Calculated properties

Formula & Symmetry & System & Functional & Remark & Result & observed \\
\hline
Zr2N2O & I4/mmm & - & PBEsol & doubtful & harmonic mean of the directional hole effective masses 0.648 mₑ & - \\
AgPO3 & R3m & - & r2SCAN & doubtful & harmonic mean of the directional hole effective masses 3.171 mₑ & - \\
rhombohedral In$_{3}$AlO$_{6}$ & R3 & biaxial ε$_{∥}$ = +1.5%, (11$\bar{2}$0) plane & PBEsol & doubtful & harmonic mean of the directional hole effective masses 2.310 mₑ & - \\
PbPTe3 & P21/c & - & mBJ & - & harmonic mean of the directional hole effective masses 0.443 mₑ & - \\
trigonal HfZr$_{2}$O$_{6}$ & P$\bar{3}$m1 & 2 GPa & PBEsol & - & harmonic mean of the directional hole effective masses 0.705 mₑ & - \\
cubic strontia & Fm$\bar{3}$m & lattice fixed to that of BaO & TPSS & - & harmonic mean of the directional hole effective masses 0.907 mₑ & - \\
AgHgAsS3 & Cc & - & PBE+D3 & - & harmonic mean of the directional hole effective masses 1.132 mₑ & - \\
Cd2SeSO8 & Pm & +2% biaxial strain in the (001) plane, other dimensions held & PBE & doubtful & harmonic mean of the directional hole effective masses 2.362 mₑ & - \\
orthorhombic yttrium niobate & Cmmm & - & PBEsol & - & harmonic mean of the directional hole effective masses 2.228 mₑ; modulus of rigidity (Hill average) 77.60 GPa; VRH-averaged elastic modulus E 203.8 GPa; Poisson's ratio from the Hill-averaged bulk and shear moduli 0.313; longitudinal sound velocity v$_{l}$ (polycrystalline) 7.408 km/s & - \\
rhombohedral In$_{3}$GaO$_{6}$ & R32 & - & rSCAN & doubtful & harmonic mean of the directional hole effective masses 1.704 mₑ & - \\
rock-salt ZnO & Fm-3m & - & r2SCAN & doubtful & harmonic mean of the directional hole effective masses 0.787 mₑ & ZnO (P63mc): hole mass = 0.59 m_e (overall value) \\
SnPtS$_{2}$Se$_{2}$ & - & 2D sheet, +2% in-plane uniaxial strain perpendicular to the shortest lattice vector, other dimensions fixed & GLLB-SC & - & harmonic mean of the directional hole effective masses 0.458 mₑ & - \\
cadmium(II) fluoride & - & 2D sheet, under an in-plane biaxial strain of +2% & LDA & - & harmonic mean of the directional hole effective masses 1.627 mₑ; E$_{strain}$ 4.231 meV per atom; avg. in-plane σ$_{2D}$ (tension > 0) 1.248 N/m & - \\
triclinic CuMnO$_{2}$ & P$\bar{1}$ & 10 GPa & LDA+U & - & harmonic mean of the directional hole effective masses 1.786 mₑ; largest on-site spin moment 3.658 μB & CuMnO2 (triclinic, magnetically ordered, P-1) at ambient pressure: ordered moment = 3.05 μB (powder, for Mn, earlier neutron diffraction) \\
trigonal GeSi$_{4}$C$_{5}$ & P3m1 & lattice fixed to that of SnSi$_{4}$C$_{5}$ & PBEsol & - & harmonic mean of the directional hole effective masses 0.521 mₑ & - \\
cubic Ba2BiTaO6 & Fm-3m & - & PBEsol & - & harmonic mean of the directional hole effective masses 0.354 mₑ & - \\